Computed values

orthorhombic Li2CaPH [Cmcm]
functional: hybrid DFT (HSE06)
calculated band gap: 1.9 eV

tetragonal HfZrNi2Si4 [P4mm]
functional: MS1
calculated band gap: 0.0 eV

rhombohedral CsSbS2 [R3m]
functional: r²SCAN+rVV10
calculated band gap: 0.8 eV

monoclinic ZrSnPt2S2Se6 [Pm], (1,1) superlattice
functional: rev-vdW-DF2
calculated band gap: 0.4 eV

cubic UPt4Sn [F-43m]
functional: hybrid DFT (HSE06)
calculated band gap: 0.0 eV

monoclinic USb2O6 [C2/m]
functional: r²SCAN+D3(BJ)
calculated band gap: 1.4 eV

alpha-MoB2 [P6/mmm]
functional: mTASK
calculated band gap: 0.0 eV
experimental value: band gap 0 eV (hexagonal, metallic, no gap)

monoclinic Zr2TeSeS2 [Pm], (1,1) superlattice
functional: HSE06+D3(BJ)
calculated band gap: 0.2 eV

monoclinic BiNbO4 [P2/c]
functional: hybrid DFT (HSE06)
calculated band gap: 3.3 eV
experimental value: BiNbO4 (Pnna): optical gap 3.08 eV (at an unstated temperature, by diffuse reflectance, on a polycrystal)

trigonal AlGaN2 [P3m1], (3,3) superlattice
functional: DFT (r2SCAN)
calculated band gap: 3.1 eV

K2TaNbO6 [R3m], 2 + 2 superlattice
functional: hybrid DFT (HSE06)
calculated band gap: 3.7 eV
experimental value: KTa0.5Nb0.5O3 (alloy): band gap 3.6 eV

Ti2AgAu [Pmm2], 3 + 3 superlattice
functional: HISS
calculated band gap: 0.0 eV

1T-LiTiS2 [P-3m1]
functional: r²SCAN+rVV10
calculated band gap: 0.0 eV

MoSi2-type Ti2Zn [I4/mmm]
functional: SCAN
calculated band gap: 0.0 eV

orthorhombic Hf2Al3 [Fdd2]
functional: DFT (r2SCAN)
calculated band gap: 0.0 eV

rhombohedral CdInBiSe [R3m]
functional: DFT (r2SCAN)
calculated band gap: 0.0 eV

A15 Nb3Te
functional: r²SCAN+SOC
calculated band gap: 0.0 eV
experimental value: band gap 0 eV (A15, a metal, no gap)

matlockite-type BiOBr
functional: rev-vdW-DF2
calculated band gap: 2.1 eV
experimental value: optical gap 2.72 eV (powder, Kubelka-Munk plot, indirect (exponent 1/2), UV-vis diffuse reflectance)

orthorhombic Rb2Pt3Se2S2 [Cmmm], (2,2) superlattice
functional: HSE06@PBE
calculated band gap: 2.1 eV

tetragonal Ru2CuAl2 [I4mm]
functional: mTASK
calculated band gap: 0.0 eV

hexagonal Ga2TeS [P63mc]
functional: MN12-SX
calculated band gap: 1.5 eV

orthorhombic PdAg2Au2 [Pmmn], (2,2) superlattice
functional: hybrid DFT (HSE06)
calculated band gap: 0.0 eV

inverse Heusler Mn2CoGe [F-43m]
functional: DFT (r2SCAN)
calculated band gap: 0.0 eV

tetragonal PtNi4 [I4/m]
functional: DFT (LDA)
calculated band gap: 0.0 eV